According to DFT-r2SCAN, Al1 O4 Sc1 Zn1 (R3m) (uniaxial strain ∥ [0001]: +2.4%, transverse dimensions constant) has an average nearest-neighbour interatomic distance of 1.950 Å, a shortest O–X distance (X in the first shell) of 1.860 Å and a maximum first-shell bond length around oxygen of 2.147 Å.
According to SCAN+rVV10, Al1 As1 Se1 Si1 (P3m1) has a calculated Eg of 1.18 eV.
At the DFT-r2SCAN level, CrCdInF6 (P312) (on the lattice of MoCdInF6) shows a magnetization M of 0.33 μB per atom.
Experiment gives unstrained ZnWO4 (P2/c) a static permittivity of 15 (microwave permittivity). At the DFT-r2SCAN level, ZnWO4 (zinc tungstate) (P2/c) (uniaxial strain ε = +1.2% along [001]) shows a static k value of 18.3.
According to r2SCAN+D3(BJ), S3 Se5 Sn3 Ti1 (P3m1) (uniaxial strain ε = +1.6% along [1-100]) has a calculated Eg of 0.56 eV.
According to DFT-r2SCAN, Co1 Fe2 Ge1 (P4/mmm) (ε_biax = -0.5% in the (100) plane) has a calculated Eg of 0.00 eV.
According to LDA (VWN), HgScAu2Si2 (P-6m2) has a calculated Eg of 0.00 eV.
At the DFT-r2SCAN level, Cd1 Hg2 Te4 Zn1 (P-4m2) (ε_biax = -2% in the (110) plane) shows a frequency of the lowest Γ-point optical mode (negative values denote imaginary frequencies) of 21.16 cm-1.
At the TM level, Al2 N3 Sc1 (Immm) shows a V/N of 9.4 Å³/atom.
At the WC level, Ir1 Sn1 Ta1 (F-43m) shows an effective mass of electrons of 0.28 m_e.
According to DFT-r2SCAN, Cd3 Se2 Te3 Zn2 (Imm2) (ε_biax = -1% in the (010) plane) (remark: without LO-TO splitting) has a top zone-centre optical mode of 197 cm-1.
At the DFT-PBEsol level, Al2 In1 N4 Sc1 (P2/m) shows a bulk modulus B0 of 223 GPa.
At the DFT-r2SCAN level, Mg4 Pb1 Se1 Te4 (I4/mmm) (under 4 GPa pressure) shows a lattice parameter a of 4.151 Å, a unit cell dimension c of 29.27 Å, a mass per unit volume of 5.887 g/cm3 and an average nearest-neighbour interatomic distance of 2.860 Å.
At the DFT-PBEsol level, NaK3Br4 (Cmmm) shows a static k value of 6.3.
According to PET-OMat-S (machine-learned potential), Al1 B4 P5 (R3m) has a bulk modulus B0 of 124 GPa.
At the DFT-HSE06 level, Co2 Eu1 Ge2 (I4/mmm) shows a V/N of 16.7 Å³/atom.
According to LAK, half-Heusler TiPtGe has a formation energy per atom of -0.96 eV per atom.
According to DFT-PBEsol, Al2BNP2 (Cm) has a G_Hill of 79.66 GPa, a VRH Young's modulus of 199.6 GPa, a polycrystalline Poisson's ratio ν (Hill average) of 0.253, an estimated Vickers hardness (empirical correlation) of 12.03 GPa, a longitudinal wave speed cL in a polycrystal of 9.248 km s⁻¹ and an isotropic aggregate VS of 5.321 km s⁻¹.
At the DFT-r2SCAN level, Ag1 Ba1 Sn1 (Imm2) shows an electronic DOS in a window of about ±0.2 eV centered on the Fermi energy of 0.278 states/eV per atom, an orientationally averaged unscreened plasma frequency of 1.818 eV and a ρ × λ (directional average) of 69.48 10⁻¹⁶ Ω m².
According to DFT-PBEsol, Al2 Bi2 In1 P1 (P3m1) has a calculated Eg of 0.00 eV.
According to SOGGA, ordered Al2Se1.5S1.5 (P1) has a V/N of 22.6 Å³/atom.
At the DFT-PBEsol level, As2 Nb3 P2 Ta1 (Cm) shows a V/N of 16.3 Å³/atom.
According to r2SCAN+D3(BJ), Si3GeN4O2 (P1) has a direction-averaged optical dielectric constant of 3.344 and a direction-averaged n(0) of 1.829.
According to DFT (LDA), Mo1 N6 W5 (P3m1) has a formation energy per atom of -0.65 eV per atom.
At the rigid-ion Morse (force field) level, Sr3Al2O6 (tristrontium aluminate) (I4/mmm) (under 6 GPa pressure) shows a V/N of 12.5 Å³/atom.
When CO2 (cubic, Pa-3) at ambient pressure is measured, a = 5.64 Å. When CO2 (dry ice, Pa-3) at ambient pressure is measured, the density is 1560 kg/m³, or 1.56 g/cm³. At the HSE06+D3 level, carbon dioxide-I (under 2 GPa pressure) shows a lattice parameter a of 5.377 Å, a mass per unit volume of 1.880 g/cm3, an average nearest-neighbour interatomic distance of 1.160 Å, a shortest C–X distance (X in the first shell) of 1.160 Å and a maximum first-shell bond length around carbon of 1.160 Å.
According to DFT-PBEsol, Al1 Na1 Te2 (R-3m) has a V/N of 26.6 Å³/atom.
According to LMBJ, Cs1 Rb1 Te1 (F-43m) has a calculated smallest direct gap of 3.911 eV.
At the MACE-MPA-0 (machine-learned potential) level, Au1 In2 Ni1 (P4/mmm) (under 10 GPa pressure) shows a V/N of 16.6 Å³/atom.
According to DFT-r2SCAN, As1 Ga3 In1 Sb3 (Pmm2) (uniaxial strain ε = +0.75% along [100]) has a frequency of the lowest Γ-point optical mode (negative values denote imaginary frequencies) of 43.82 cm-1.
At the SCAN level, PtCu2 (Fm-3m) shows a formation energy per atom of 0.23 eV per atom.
According to DFT-r2SCAN, SrCaAsCl (R3m) (remark: without LO-TO splitting) has a top zone-centre optical mode of 210 cm-1.